Calculated properties

| Crystal | Symmetry | System | Theory | Remark | Result | lab value |
|---|---|---|---|---|---|---|
| InB4N5 | Imm2 | - | DFT-PBEsol | - | electron effective mass 0.49 electron masses | - |
| TaW3Mo4 | Pmmm | +1.5% biaxial strain in the (100) plane | PET-OMat-S (machine-learned potential) | - | energy relative to the unstrained cell 11.00 meV/atom; mean in-plane stress, positive in tension 7.093 GPa | - |
| Au6Ag | P4/mmm | - | DFT-HSE06 | - | theoretical band gap 0.0 eV | - |
| In4Al2NAs5 | Pm | - | mBEEF | doubtful: it includes the strain energy of another functional's geometry | formation energy -0.3 eV per atom | - |
| ScTlGeBr6 | P312 | - | DFT (LDA) | - | volume 31 Å³ per atom | - |
| Mg3Y3RhSi2 | P-62m | - | DFT-PBEsol | - | volume 21 Å³ per atom | - |
| B2AsSb | R3m | -3% uniaxial strain along [1-100] | DFT-r2SCAN | - | theoretical band gap 0.4 eV | - |
| chalcopyrite zinc tin nitride | - | +2% uniaxial strain along [001] | DFT-r2SCAN | - | lattice constant a 4.714 Å; lattice constant c 9.776 Å; density 6.485 g/cm³; mean distance to the nearest neighbour 2.062 Å; shortest distance from Zn to its first shell of neighbours 2.058 Å; longest distance from Zn to its first shell of neighbours 2.058 Å | - |
| Al3P2As | C222 | - | DFT-PBEsol | without LO-TO splitting | highest zone-center phonon 436 cm⁻¹ | - |
| Ta3Co2In3 | P-62m | - | DFT (LDA) | - | density of states within about 0.2 eV of the Fermi level 0.847 states/eV per atom; spin polarisation near the Fermi level -6.89 %; largest spin moment on one atom 0.357 μB | - |
| ZrRhAl5 | P4/mmm | - | PET-OMAD-S (machine-learned potential) | - | volume 17 Å³ per atom | - |
| ScGeNO2 | Imma | - | DFT-HSE06 | - | density 5.468 g/cm³; mean distance to the nearest neighbour 1.947 Å; lattice constant a 5.187 Å; lattice constant b 7.346 Å; lattice constant c 5.215 Å; mean distance from the Sc site to its 11 nearest neighbours 2.582 Å | - |
| Ba2YZrO6 | C2/m | - | DFT-PBEsol | - | volume 16 Å³ per atom | - |
| La3SnO | Pm-3m | - | DFT-PBEsol | - | Poisson's ratio (Hill average) 0.283; longitudinal speed of sound in a polycrystal 4.209 km/s; transverse speed of sound in a polycrystal 2.316 km/s; elastic Debye temperature 263.4 K | - |
| VMoTaO6 | P42nm | - | AM05 | not the ground state | density of states within about 0.4 eV of the Fermi level 0.476 states/eV per atom; spin polarisation near the Fermi level 73.76 %; largest spin moment on one atom 1.767 μB | - |
| In3Ga | Pm-3m | on the lattice of In3Sn | rSCAN | doubtful | density of states within about 0.2 eV of the Fermi level 0.543 states/eV per atom; mean Fermi velocity 10.03 10⁵ m/s | - |
| Ta2Pd | Fmmm | - | DFT-PBEsol | without LO-TO splitting | highest zone-center phonon 175 cm⁻¹ | - |
| SrMgPdSi2 | I-4m2 | - | DFT-HSE06 | - | theoretical band gap 0.0 eV | - |
| Ti3Ru | Cmcm | - | PET-MAD-S 1.6 (machine-learned potential) | - | lowest optical phonon at the zone centre (negative if imaginary) 161.3 cm⁻¹ | - |
| CaMnF6 | R-3 | - | optB88-vdW+U+SOC | - | largest spin moment on one atom 2.850 μB; largest orbital moment on one atom, in size 0.024 μB | - |
| CoIr3Sb4TeSe3 | R3 | - | DFT-PBEsol | - | volume 20 Å³ per atom | - |
| Fe2GaV | Fm-3m | - | DFT (LDA) | - | lowest optical phonon at the zone centre (negative if imaginary) 218.4 cm⁻¹ | - |
| TeS2 (tellurium disulfide) | P-3m1 | - | HSE06+D3(BJ) | - | theoretical smallest direct gap 0.828 eV | - |
| Bi2SiO5 (bismuth metasilicate) | Cmc21 | +2.4% shear strain between [001] and [010] | DFT-r2SCAN | - | lowest optical phonon at the zone centre (negative if imaginary) 56.48 cm⁻¹; mean electronic relative permittivity 4.549; long-wavelength refractive index (mean over directions) 2.133 | - |
| PtAl4Sn | P4/mmm | - | HSE12s | - | lowest optical phonon at the zone centre (negative if imaginary) 82.17 cm⁻¹ | - |
| In3Al2Sb2As3 | R3m | - | DFT-r2SCAN | - | lowest optical phonon at the zone centre (negative if imaginary) 30.66 cm⁻¹ | - |
| PbMg3Zn2Se6 | Cm | - | DFT-PBEsol | - | shear modulus (Hill average) 15.74 GPa; Young's modulus (Hill average) 42.84 GPa; highest zone-centre vibration of the computed cell 316.3 cm⁻¹; Poisson's ratio (Hill average) 0.360; longitudinal speed of sound in a polycrystal 3.794 km/s; transverse speed of sound in a polycrystal 1.772 km/s | - |
| BaMg5P4 | P-3m1 | +1.5% uniaxial strain along [1-100] | DFT-PBEsol | - | volume 22 Å³ per atom | - |
| BaSi (barium monosilicide) | Pnma | - | BLYP | doubtful: it includes the strain energy of another functional's geometry | formation energy -0.4 eV per atom | BaSi (Cmcm): formation enthalpy -100 kJ/mol, or -0.519 eV per atom (give or take 0.03, by Knudsen effusion) |
| CaMgSe2 | P4/mmm | - | PBE0 | - | theoretical band gap 2.8 eV | - |
| HgZn2SSe2 | P3m1 | - | DFT (LDA) | doubtful: the gap is so narrow that the bands may be crossed or inverted | theoretical smallest direct gap 0.019 eV | - |
| CdGdPtGe2 | F222 | - | PBEsol+U | - | magnetic moment 1.4 μB per atom | - |